DFT results

| Compound | Space group | Functional | Remark | Result | observed |
|---|---|---|---|---|---|
| CsPbBr3 | Cmcm | r2SCAN | - | electronic permittivity by r2SCAN 3.94 | - |
| Au3Mo4F32 | P-1 | r2SCAN+U | - | energy of formation -2.12 eV per atom | - |
| post-perovskite CaSnO3 | - | HSE06 | - | calculated band gap 4.33 eV | CaSnO3 (Pnma): optical gap 4.44 eV (at an unstated temperature) |
| CuNpO4 | P2_1/c | r2SCAN | - | density 7.85 g/cm³; cohesive energy 5.51 eV/atom | - |
| K2SeS2 | Cmc2_1 | HSE06 | - | calculated least direct gap 2.01 eV | - |
| Li2FeS2 | P3m1 | r2SCAN | - | volume 16.3 Å³ per atom | - |
| GaPO4 | I-4 | r2SCAN0 | - | calculated least direct gap 8.35 eV; density 3.04 g/cm³; energy above competing phases 7 meV/atom | GaPO4 (P3121): band gap 7.1 eV; GaPO4 (trigonal (quartz form), P3121): density 3.54 g/cm³ (X-ray density) |
| TlC4Cl | P1 | HSE06 | - | calculated least direct gap 0.34 eV | - |
| Cs2PdI3Br3 | P4/mmm | r2SCAN | - | net moment 0.00 μB per atom | - |
| HgAu2S2 | C2/m | r2SCAN+rVV10 | - | net moment 0.00 μB per atom | - |
| Li2HgGeSe4 | Pmn2_1 | r2SCAN+rVV10 | - | net moment 0.00 μB per atom | - |
| CsZn4SbAs2 | P4/mmm | r2SCAN | - | net moment 0.00 μB per atom | - |
| CdInAlTe4 | I-4 | HSEsol | - | volume 32.9 Å³ per atom | - |
| PrCoGe | I4_1md | PBE | 4f moments left out | net moment 0.00 μB per atom | - |
| Sr2FeTcO6 | C2/m | r2SCAN | - | largest atomic moment 3.78 μB; magnetisation 0.09 T; size of the spin polarisation at Fermi level 100 %; lead of parallel spins over the best other order -112 meV per magnetic atom | - |
| ordered PdIn0.5Ga0.5 | Fm-3m | r2SCAN | - | net moment 0.00 μB per atom | - |
| RbTaNiAs2 | I-4m2 | r2SCAN+rVV10 | - | energy of formation -0.56 eV per atom | - |
| brannerite-type MnV2O6 | - | r2SCAN+rVV10 | - | largest atomic moment 3.91 μB; magnetisation 0.00 T; lead of parallel spins over the best other order -1 meV per magnetic atom | - |
| LuTl3 | Pm-3m | r2SCAN | - | energy of formation -0.17 eV per atom | - |
| InAs | R3m | PBE | - | density 6.45 g/cm³; energy above competing phases 204 meV/atom; cohesive energy 2.68 eV/atom; states at Fermi level 0.59 per eV per atom | InAs (cubic, F-43m): density 5.67 g/cm³ (298 K); InAs (zinc blende, F-43m): cohesive energy 549 kJ/mol, or 2.85 eV per atom |
| NaLaSe2 | R-3m | r2SCAN | - | energy to give off solid Se 3.38 eV per atom; mass that the first step gives off as Se 12.3 % | - |
| MgTiNb2S6 | R-3 | r2SCAN | - | energy of formation -1.37 eV per atom | - |
| Tl2CrO4 | Fddd | PBE | - | volume 20.2 Å³ per atom | Tl2CrO4 (Pnma): volume 17.92 Å³/atom (diffraction) |
| CeYSc2O6 | P2_1/m | r2SCAN+U | - | volume 12.7 Å³ per atom | - |